Simulation summary

Al1 Mn3 in Fm-3m, no. 225
functional: r2SCAN
remark: not the ground state; doubtful
V/N: 13.2 A^3/atom

Hf4 N3 O1 in Cmmm, no. 65
functional: PBEsol
intrinsic resistivity at 300 K: 23.2 μΩ·cm

ordered Si0.2Ge0.8 in R3m, no. 160
functional: MS2
computed minimum direct band gap: 0.784 eV
experiment: Si0.2Ge0.8 (hexagonal (lonsdaleite, 2H) random alloy, P63/mmc): band gap = 0.57 eV (nanostructure, 4 K, photoluminescence)

K2NaH3F6 in C2/m
functional: PBEsol
Voigt–Reuss–Hill shear modulus: 6.81 GPa
Young's modulus (Voigt–Reuss–Hill average): 18.75 GPa
highest zone-center phonon frequency of the computed cell: 1627 cm-1
E_mix (ref. KHF2 and NaHF2, both R-3m): 5.085 meV atom⁻¹
Poisson's ratio (Voigt–Reuss–Hill average): 0.377
polycrystalline longitudinal elastic wave velocity v_l: 4.157 km s⁻¹

C1 Si3 in C2/m, no. 12, -0.75% biaxial strain parallel to (001)
functional: optB86b-vdW
average DOS within approximately ±0.2 eV of the Fermi level: 0.255 states/eV per atom

V2S5 in P21/m, +0.5% biaxial strain in the (001) plane
functional: r²SCAN+D3(BJ)
longest V bond length in the first coordination shell: 2.627 angstrom
out-of-plane strain ε_⊥ for the (001) orientation: -0.533 %

Ac1 Cs2 La1 Se4 in P2/m, no. 10
functional: HSE06
V/N: 37.6 A^3/atom

Ga3AsSb2 in P3m1
functional: LDA
V/N: 25.9 A^3/atom